Calculated properties

With MS1, we obtain for NiSe$_{6}$IBr in P1, No. 1 an effective mass of electrons of 0.88 m0.
Calculations on Al$_{4}$GaN$_{5}$ in Immm, No. 71 (-3.6% biaxial strain parallel to (001)) with r2SCAN meta-GGA yield a lowest optical phonon frequency at Γ (imaginary shown as negative) of 180.6 cm-1, an average electronic part of the relative permittivity of 4.979 and an isotropically averaged refractive index n(λ → ∞) of 2.231.
With DFT (PBEsol), we obtain for BiGaO3 in Cm a static dielectric constant of 51.9.
Calculations on Sr$_{2}$Bi$_{3}$ in Immm, No. 71 with PET-OMat-S (machine-learned potential) yield an isotropic shear modulus μ (Hill approximation) of 12.87 GPa, an E$_{Hill}$ of 34.28 GPa, a polycrystalline Poisson's ratio ν (Hill average) of 0.332, a longitudinal sound velocity v$_{l}$ (polycrystalline) of 2.636 km/s, a S-wave velocity of the polycrystalline material of 1.322 km/s and a Debye temperature from elastic constants of 133.5 K.
With LMBJ, we obtain for CsRbTe in F-43m, No. 216 (remark: doubtful) a directionally averaged hole effective mass (harmonic mean) of 3.106 m0.
Experiment gives KYS2 (R-3m) a band gap of 4.01 eV (doped, band edge in photoluminescence excitation). Calculations on KYS$_{2}$ in P-3m1, No. 164 with DFT-LDA yield a theoretical E$_{gap}$ of 2.12 eV.
Calculations on Ba$_{2}$Bi$_{2}$O$_{2}$Te$_{2}$S in C2/m, No. 12 with DFT (PBEsol) (remark: doubtful) yield a static dielectric constant of 36.9.
With DFT-LDA, we obtain for In$_{5}$As$_{4}$Sb in Imm2, No. 44 (remark: doubtful: it includes the strain energy of another functional's geometry) a formation energy from the elements of -0.18 eV/atom.
With MS1, we obtain for In$_{6}$P$_{2}$AsSb$_{3}$ in P3m1, No. 156 a V/N of 30.9 A^3/atom.
Calculations on SiGe in P2$_{1}$, No. 4 with Tersoff (force field) yield a V/N of 19.8 A^3/atom.
With r2SCAN meta-GGA, we obtain for Ge$_{3}$Si$_{5}$C$_{8}$ in P3m1, No. 156 (remark: doubtful) a lattice thermal conductivity in the c direction at 300 K of 95.43 W/(m·K).
Calculations on Au2In3Sn in P-4m2 with r²SCAN-L yield a mean density of states in a window of roughly ±0.2 eV centred on E$_{F}$ of 0.316 states/eV per atom.
With r2SCAN meta-GGA, we obtain for ScGa$_{3}$Al$_{2}$N$_{6}$ in P-4m2, No. 115 a lattice parameter a of 3.199 Å, a length of lattice vector c of 13.56 Å, a theoretical density of 4.692 g/cm3 and an average distance from each atom to its closest neighbor of 1.940 Å.
With DFT (PBEsol), we obtain for AlB2-type VB2 in P6/mmm a ρλ product along [001] of 6.314 10⁻¹⁶ Ω m².
Calculations on Ti4GaC2Se in P-6m2 with SevenNet-l3i5 (machine-learned potential) yield a V/N of 13.7 A^3/atom.
With DFT (PBEsol), we obtain for Al3As2Sb in I-4m2 (+1.5% biaxial strain in the (110) plane) a theoretical E$_{gap}$ of 0.96 eV.